Simulation summary

crystal	space group	case	experiment	functional	volume per atom [Å³ per atom]
Ga<sub>2</sub>Al<sub>2</sub>La	P-3m1, No. 164	-	-	DFT (PBE)	23.2
Ru<sub>2</sub>NbTaSb<sub>2</sub>	P-4m2, No. 115	-	-	DFT (PBEsol)	19.1
PdCuSnSb	P3m1	-	-	DFT (PBE)	20.5
NbO	Pm-3m, No. 221	-	volume 12.44 Å³/atom (diffraction)	PET-OMat-S (machine-learned potential)	12.9
α-Hf	-	at p = 1 GPa	Hf (P63/mmc) at ambient pressure: volume 22.35 Å³/atom (diffraction)	CHGNet 0.3.0 (machine-learned potential)	22.2
LaSr	P4/mmm, No. 123	-	-	PET-OMAD-S (machine-learned potential)	41.3
AlB2-type TiB<sub>2</sub>	P6/mmm, No. 191	-	volume 8.55 Å³/atom (diffraction)	DFT (PBE)	8.6
rock-salt LaP	Fm-3m	-	volume 27.18 Å³/atom (diffraction)	PET-OMAD-S (machine-learned potential)	26.9
Al<sub>5</sub>VTaTi	P4/mmm, No. 123	-	-	DFT (PBEsol)	15.3
LiC	Immm	+0.8% biaxial strain in the (001) plane	unstrained LiC (Immm): volume 11.99 Å³/atom (diffraction)	DFT (PBEsol)	11.5
TiCu2Al	P4mm	-	TiCu2Al (Fm-3m): volume 13.66 Å³/atom (diffraction)	PET-OMAD-S (machine-learned potential)	13.4
NbMo2	I4/mmm	-	-	DFT (PBE)	16.4
Co<sub>2</sub>CaGe<sub>2</sub>	I4/mmm, No. 139	-	-	DFT (LDA)	15.2
zinc-blende CdTe	F-43m	at 4.5 GPa	CdTe (F-43m) at ambient pressure: volume 34.01 Å³/atom (diffraction)	DFT (PBE)	32.7
rock-salt CaS	Fm-3m	-0.75% biaxial strain in the (001) plane	unstrained CaS (Fm-3m): volume 23.03 Å³/atom (diffraction)	DFT (PBEsol)	22.0
CsCl-type RuZr	-	at p = 2 GPa	RuZr (Pm-3m) at ambient pressure: volume 17.21 Å³/atom (diffraction)	DFT (PBE)	17.3
AlInScN<sub>3</sub>	P3m1, No. 156	+1% uniaxial deformation along [0001]	-	DFT (PBEsol)	10.7
TaHfN<sub>2</sub>	P-6m2, No. 187	-	-	WC	11.0
zinc-blende BP	F-43m	at 10 GPa	BP (F-43m) at ambient pressure: volume 11.68 Å³/atom (diffraction)	SevenNet-l3i5+D3(BJ) (machine-learned potential)	10.8
KNaI2	P4/mmm	-	-	PET-OMAD-S (machine-learned potential)	38.4
GaB2N2P	I-4m2	+3.6% biaxial strain in the (001) plane	-	DFT (r2SCAN)	10.1
MgCuO2	R3m, rhombohedral	-	-	DFT (r2SCAN)	11.5
SnCdS<sub>2</sub>	P-4m2, No. 115	-	-	DFT (PBEsol)	28.6
Sn	P6<sub>3</sub>/mmc, No. 194	-	Sn (I41/amd): volume 27.05 Å³/atom (diffraction)	DFT (PBEsol)	34.8